First-principles data

PET-OMAD-S (machine-learned potential) gives KNa2Hg3SbP (R3m) (on the lattice of KNa2Au3SbP) (remark: without LO-TO splitting) a highest-frequency Γ mode without LO–TO splitting of 268 cm⁻¹.

PET-MAD-S 1.6 (machine-learned potential) predicts that trigonal ordered Mg₀.₁₂₅Zn₀.₈₇₅S₀.₁₂₅Se₀.₈₇₅ (No. 156) (remark: without LO-TO splitting) has a highest-frequency Γ mode without LO–TO splitting of 342 cm⁻¹.

N12 predicts that tetragonal PbS₂ (No. 140) (on the lattice of PbSe2) (remark: without LO-TO splitting) has a highest-frequency Γ mode without LO–TO splitting of 472 cm⁻¹.

r²SCAN predicts that rhombohedral ordered In₀.₈Ga₀.₂N (No. 160) (remark: without LO-TO splitting) has a highest-frequency Γ mode without LO–TO splitting of 669 cm⁻¹.

GGA-PBEsol predicts that trigonal InGa₅As₃Sb₃ (No. 156) (+0.8% biaxial strain in the (0001) plane) (remark: without LO-TO splitting) has a highest-frequency Γ mode without LO–TO splitting of 250 cm⁻¹.

SevenNet-0 (machine-learned potential) predicts that YSc2Al2N5 (I4/mmm) (remark: without LO-TO splitting) has a highest-frequency Γ mode without LO–TO splitting of 738 cm⁻¹.

SevenNet-0 (machine-learned potential) predicts that orthorhombic LaLu₃O₄F₄ (No. 44) (remark: without LO-TO splitting) has a highest-frequency Γ mode without LO–TO splitting of 546 cm⁻¹.

r²SCAN predicts that rhombohedral RbK₂LaBr₆ (No. 146) (+0.5% biaxial strain in the (0001) plane) (remark: without LO-TO splitting) has a highest-frequency Γ mode without LO–TO splitting of 158 cm⁻¹.

SevenNet-l3i5 (machine-learned potential) predicts that orthorhombic Rh₃NiGa₂ (No. 65) (remark: without LO-TO splitting) has a highest-frequency Γ mode without LO–TO splitting of 221 cm⁻¹.

LDA gives tetragonal ZnTl₂SnAs₄ (No. 121) (remark: without LO-TO splitting) a highest-frequency Γ mode without LO–TO splitting of 228 cm⁻¹.

GGA-PBEsol predicts that B2 MnPd (+3.6% shear strain between [110] and [001]) (remark: not the ground state; without LO-TO splitting) has a highest-frequency Γ mode without LO–TO splitting of 226 cm⁻¹.

HSE predicts that hexagonal Ti₄AlC₂S (No. 187) (remark: without LO-TO splitting) has a highest-frequency Γ mode without LO–TO splitting of 652 cm⁻¹.

HSE gives SrTiP2O8 (P-3) (remark: without LO-TO splitting) a highest-frequency Γ mode without LO–TO splitting of 1224 cm⁻¹.

MACE-MPA-0 (machine-learned potential) gives rhombohedral InCu₃O₂ (No. 166) (remark: without LO-TO splitting) a highest-frequency Γ mode without LO–TO splitting of 610 cm⁻¹.

HSE predicts that FePdPt2 (P4/mmm) (+1.5% uniaxial strain along [110]) (remark: without LO-TO splitting) has a highest-frequency Γ mode without LO–TO splitting of 220 cm⁻¹.

PBE0+SOC gives rhombohedral Ca₄N₂HI (No. 166) (remark: without LO-TO splitting) a highest-frequency Γ mode without LO–TO splitting of 799 cm⁻¹.

HSE predicts that tetragonal Ta₂Cu (No. 139) (remark: without LO-TO splitting) has a highest-frequency Γ mode without LO–TO splitting of 200 cm⁻¹.

GGA-PBEsol predicts that chalcopyrite AgGaS2 (I-42d) (remark: without LO-TO splitting) has a highest-frequency Γ mode without LO–TO splitting of 361 cm⁻¹. When AgGaS2 (I-42d) is measured, the highest zone-centre phonon is 368.3 cm⁻¹ (E(TO) mode).

r²SCAN+D3(BJ) gives tetragonal LiAuCl₂ (No. 122) (remark: without LO-TO splitting) a highest-frequency Γ mode without LO–TO splitting of 373 cm⁻¹.

GGA-PBEsol gives VFeF6 (R-3) (remark: without LO-TO splitting) a highest-frequency Γ mode without LO–TO splitting of 562 cm⁻¹.

PET-MAD-S 1.6 (machine-learned potential) predicts that orthorhombic ordered PbGe₀.₂₅Sn₀.₇₅ (No. 35) (+2.4% uniaxial strain along [001]) (remark: without LO-TO splitting) has a highest-frequency Γ mode without LO–TO splitting of 198 cm⁻¹.

rVV10 predicts that CdI2-type SiS₂ (No. 164) (+1% uniaxial strain along [11-20]) (remark: without LO-TO splitting) has a highest-frequency Γ mode without LO–TO splitting of 538 cm⁻¹. When unstrained SiS2 (bulk chain structure of edge-sharing tetrahedra, Ibam) is measured, the highest zone-centre phonon is 630 cm⁻¹ (Raman).

PET-OMat-S (machine-learned potential) gives Ni4AuAl3 (P4/mmm) (remark: without LO-TO splitting) a highest-frequency Γ mode without LO–TO splitting of 348 cm⁻¹.

r²SCAN predicts that orthorhombic Cu₆SnMoSe₄S₄ (No. 44) (remark: without LO-TO splitting) has a highest-frequency Γ mode without LO–TO splitting of 428 cm⁻¹.